Calculated properties

Calculations on Ag4Mg5Tl (P4/mmm) with PET-OMat-S (machine-learned potential) yield a cell volume per atom of 19.7 Å^3/atom.
Calculations on TiPt7 (I4/mmm) with GGA-PBEsol yield an E_f of -0.48 eV/atom.
With LDA, we obtain for Cu2In2O2SSe (P4mm) (constrained to the Cu2Bi2O2SSe lattice) a N(E) within ~0.2 eV of EF of 0.317 states/eV per atom.
With Stillinger-Weber (force field), we obtain for HgZn4Te5 (R3m) a cell volume per atom of 29.4 Å^3/atom.
With PET-MAD-S 1.6 (machine-learned potential), we obtain for HfMoN2 (P-6m2) (-1.5% isotropic strain within the (10-10) plane) a strain energy of 6.527 meV/atom and an average in-plane normal stress (+ tensile, − compressive) of -6.658 GPa.
With r²SCAN, we obtain for CaZnSi (P-6m2) a bulk modulus B0 of 60 GPa.
With GGA-PBEsol, we obtain for TiGeO4 (Cmmm) (constrained to the ZrGeO4 lattice) a computed minimum direct band gap of 0.824 eV.
Calculations on AuGe4 (Ccce) (+2.4% (010) biaxial strain, out-of-plane dimension fixed) with HSE06 yield a computed Eg of 0.00 eV.
Calculations on NiRh2Al3 (P-3m1) with SCAN (remark: doubtful: it includes the strain energy of another functional's geometry) yield an E_f of -1.09 eV/atom.
Experiment gives AgGa0.5In0.5Se2 (alloy, I-42d) a band gap of 1.4 eV (optical transmission edge). With r²SCAN, we obtain for Ag2InGaSe4 (P-3m1) a computed minimum direct band gap of 0.461 eV.
Calculations on C10H6F6N2O2 (P-1) with evGW0@PBEsol yield a computed minimum direct band gap of 5.763 eV.
With TM, we obtain for SrAuBi (I41md) (remark: doubtful: it includes the strain energy of another functional's geometry) an E_f of -0.59 eV/atom.
With OFR2, we obtain for Hf3Te (I-4) a N(E) within ~0.4 eV of EF of 0.647 states/eV per atom.
Calculations on C6H8S4 (P1) (at a pressure of 4 GPa) with r2SCAN+D4 yield a cell volume per atom of 10.6 Å^3/atom.
Calculations on ZnIn2SnSb4 (Fmm2) with GGA-PBEsol yield a cell volume per atom of 32.9 Å^3/atom.
Calculations on BaZn2Bi2 (I4/mmm) (+1% strain applied along the [110] axis) with r²SCAN (remark: doubtful: the k-mesh, or the interpolation on it, may be too coarse) yield an average lateral strain of -0.489 %.
With HSE06, we obtain for CoReAs2 (P63/mmc) a bulk modulus B0 of 202 GPa.
With HSE06, we obtain for In5GaAs3Sb3 (Pmm2) (+1.5% biaxial strain in the (100) plane) a computed Eg of 0.00 eV.
With GGA-PBEsol, we obtain for RbLiH2Br2Cl2 (P1) (remark: doubtful: it relaxed to a cell whose proportions differ from the given one's by over 8%) an E_f of -1.18 eV/atom.
Calculations on Al4AsSb3 (R3m) with BLYP yield a computed minimum direct band gap of 0.348 eV.
Calculations on LiNb13O33 (C2/m) with BEEF-vdW yield a direction-averaged hole mass mh (harmonic mean) of 8.467 mₑ.
With HSE06, we obtain for In4AlN3As2 (Cm) (-1% strain applied along the [010] axis) a computed Eg of 0.00 eV.
With GGA-PBEsol, we obtain for Co3Pt (I4/mmm) (uniaxial ε_[001] = -4.5%, ε⊥ = 0) a computed Eg of 0.00 eV.
With r²SCAN, we obtain for MnOs4Co2Pd (I4/mmm) (remark: doubtful: it relaxed to a cell whose proportions differ from the given one's by over 8%) a N(E) within ~0.2 eV of EF of 0.726 states/eV per atom, a spin polarisation of the electronic states near the Fermi level of -5.05 % and a highest spin magnetic moment among all atomic sites of 3.382 Bohr magnetons.
Calculations on BiGa2AlN4 (C2) with r²SCAN yield a cell volume per atom of 13.1 Å^3/atom.
Calculations on Nb2TiGeC4 (P3m1) (constrained to the Nb2TiSiC4 lattice) with GGA-PBEsol yield a bulk modulus B0 of 205 GPa.
With SevenNet-0 (machine-learned potential), we obtain for NiGe4 (P3121) (+1% biaxial strain in the (0001) plane) a cell volume per atom of 17.4 Å^3/atom.
With r²SCAN, we obtain for CsSe3 (P-1) a computed Eg of 1.21 eV.
With rev-vdW-DF2, we obtain for Ca5PdAg4 (P4/mmm) (remark: doubtful: it includes the strain energy of another functional's geometry) an E_f of -0.42 eV/atom.
With SOGGA, we obtain for RaAs2O6 (P-31m) a cell volume per atom of 14.0 Å^3/atom.
Calculations on Ni6CuGe (P-6m2) (+3% strain applied along the [1-100] axis) with GGA-PBEsol yield a computed Eg of 0.00 eV.
Experimentally, AgSbTe2 (P4/mmm) has a volume of 27.91 Å³/atom (293 K, diffraction). Calculations on silver antimony telluride (Amm2) with PET-MAD-S 1.6 (machine-learned potential) yield a cell volume per atom of 27.9 Å^3/atom.